{"formula": "CHf3N3Ti", "sg": "P4/mmm, tetragonal", "xc": "HISS", "calculated bandgap energy [eV]": 0.0}
{"formula": "Bi2CaIn4", "sg": "C2/m, monoclinic", "xc": "r²SCAN", "heat of formation [eV atom⁻¹]": -0.2}
{"formula": "LaYIn2O6", "sg": "Pmn21", "xc": "SevenNet-0 (machine-learned potential)", "bulk modulus B0 [GPa]": 138}
{"formula": "ordered Hg0.25Cd0.75O", "sg": "Pmmm, orthorhombic", "case": "+3% uniaxial strain along [010]", "xc": "GGA-PBEsol", "E_strain [meV atom⁻¹]": 3.078, "σ (uniaxial, tension positive) [GPa]": 2.609}
{"formula": "Ga8Ni3Pd", "sg": "Pm-3m, cubic", "xc": "MACE-MPA-0 (machine-learned potential)", "mean atomic volume [Å^3/atom]": 16}
{"formula": "As5BGa4", "sg": "I-4m2, tetragonal", "case": "+2% uniaxial strain along [100], other dimensions held", "xc": "revPBE0", "calculated lowest direct band-gap energy E_dir [eV]": 1.683, "E_strain [meV atom⁻¹]": 3.987, "σ (uniaxial, tension positive) [GPa]": 2.961}
{"formula": "CGeSi4", "sg": "Imm2, orthorhombic", "xc": "PET-OMAD-S (machine-learned potential)", "remark": "without LO-TO splitting", "maximum zone-center phonon frequency (no LO-TO splitting) [1/cm]": 586}
{"formula": "Al2GaP3", "sg": "Imm2, orthorhombic", "case": "+3% biaxial strain in the (001) plane, other dimensions held", "xc": "r²SCAN", "E_strain [meV atom⁻¹]": 21.93, "average in-plane stress (tensile positive) [GPa]": 5.441}
{"formula": "F4Ta", "sg": "I4/mmm, tetragonal", "case": "-1% biaxial strain in the (001) plane", "xc": "rVV10", "density of states N(E) averaged over approximately EF ± 0.2 eV [states/eV per atom]": 0.598, "E_strain [meV atom⁻¹]": 2.585, "average in-plane stress (tensile positive) [GPa]": -3.345}
{"formula": "AsB2Cs6P3", "sg": "P1, triclinic", "xc": "GGA-PBEsol", "calculated lowest direct band-gap energy E_dir [eV]": 1.793}
{"formula": "ordered Mg0.6Hg0.4Te", "sg": "R3m, rhombohedral", "xc": "r²SCAN+SOC", "electron effective mass [mₑ]": 0.08}
{"formula": "4H-Se2Sn", "sg": "P63mc, hexagonal", "xc": "rVV10", "minimum optical phonon frequency ω_min at the Γ point (imaginary modes negative) [1/cm]": 24.20}
{"formula": "CsScTe2", "sg": "C2/c", "xc": "r²SCAN", "theoretical density [g/cc]": 3.878, "mean NN distance [Å]": 3.108, "lattice parameter a [Å]": 8.620, "b-axis length [Å]": 13.53, "c-axis length [Å]": 7.008, "angle between the a and c axes of the conventional cell [°]": 114.8}
{"formula": "BrClF4HfK2", "sg": "Cm, monoclinic", "xc": "GGA-PBEsol", "remark": "doubtful: two programs disagree under PBEsol", "electron effective mass [mₑ]": 2.32}
{"formula": "Sb3GaP4", "sg": "Pm", "xc": "r²SCAN", "mean distance between the antimony site and the 4 closest atoms [Å]": 2.732}
{"formula": "α-VIr", "sg": "Cmmm", "case": "-0.5% uniaxial strain along [100]", "xc": "r²SCAN", "mean atomic volume [Å^3/atom]": 14, "experiment": "unstrained VIr (Cmmm): volume 13.67 Å³/atom (diffraction)"}
{"formula": "Al3PSb2", "sg": "I-4m2, tetragonal", "case": "-1.5% biaxial strain in the (001) plane", "xc": "r²SCAN", "E_strain [meV atom⁻¹]": 3.882, "average in-plane stress (tensile positive) [GPa]": -1.608}
{"formula": "InAl4N2P3", "sg": "R3m", "case": "+1% biaxial strain in the (10-10) plane", "xc": "r²SCAN", "remark": "without LO-TO splitting", "maximum zone-center phonon frequency (no LO-TO splitting) [1/cm]": 716}
{"formula": "CaMg2Sb2", "sg": "P-3m1, trigonal", "xc": "LDA", "calculated lowest direct band-gap energy E_dir [eV]": 1.410}
{"formula": "Ga4AlN5", "sg": "I-4", "xc": "HSE", "calculated bandgap energy [eV]": 3.5, "experiment": "Al0.2Ga0.8N (alloy, P63mc): optical gap 3.88 eV (film, n-type, on sapphire, from transmission cut-off near 320 nm, nominal composition, optical transmission)"}
{"formula": "Al2AsSb", "sg": "P3m1", "case": "at 2 GPa", "xc": "PET-OMAD-S (machine-learned potential)", "mean atomic volume [Å^3/atom]": 25}
{"formula": "BiNa2O6Ta", "sg": "R3, rhombohedral", "xc": "mBJ", "calculated bandgap energy [eV]": 2.4}
{"formula": "CuOSY", "sg": "R-3m, rhombohedral", "xc": "r²SCAN", "electron effective mass [mₑ]": 0.98}
{"formula": "In2Al3As3Bi2", "sg": "Imm2", "xc": "PET-OMat-S (machine-learned potential)", "remark": "without LO-TO splitting", "maximum zone-center phonon frequency (no LO-TO splitting) [1/cm]": 325}
{"formula": "HfPdZn4", "sg": "P6/mmm, hexagonal", "xc": "HSE", "density of states N(E) averaged over approximately EF ± 0.2 eV [states/eV per atom]": 0.217}
{"formula": "C2Mo3N2Ti", "sg": "P-3m1, trigonal", "xc": "LDA", "remark": "doubtful: it includes the strain energy of another functional's geometry", "heat of formation [eV atom⁻¹]": -0.8}
{"formula": "AgAsCu2Te4", "sg": "I-42m, tetragonal", "xc": "PET-OMat-S (machine-learned potential)", "heat of formation [eV atom⁻¹]": 0.0}
{"formula": "AlCoIrTi", "sg": "F-43m, cubic", "case": "at 8 GPa", "xc": "r²SCAN", "remark": "without LO-TO splitting", "maximum zone-center phonon frequency (no LO-TO splitting) [1/cm]": 350}
{"formula": "PbSi4C5", "sg": "I-4", "xc": "GGA-PBEsol", "second-order elastic constant C13 [GPa]": 123.4, "second-order elastic constant C33 [GPa]": 337.3, "second-order elastic constant C44 [GPa]": 196.1, "ν_VRH": 0.189, "isotropic aggregate VP [km s⁻¹]": 8.520, "transverse sound velocity vt of the polycrystalline aggregate [km s⁻¹]": 5.275}
{"formula": "ordered AlP0.5Sb0.5", "sg": "R3m, rhombohedral", "case": "at 2 GPa", "xc": "GW (G0W0@r²SCAN)", "calculated bandgap energy [eV]": 0.9}
{"formula": "O6SnTiZn2", "sg": "R3, rhombohedral", "xc": "rigid-ion Morse (force field)", "mean atomic volume [Å^3/atom]": 11}
{"formula": "CCa2N2O", "sg": "R-3m, rhombohedral", "xc": "MS1", "mean atomic volume [Å^3/atom]": 14}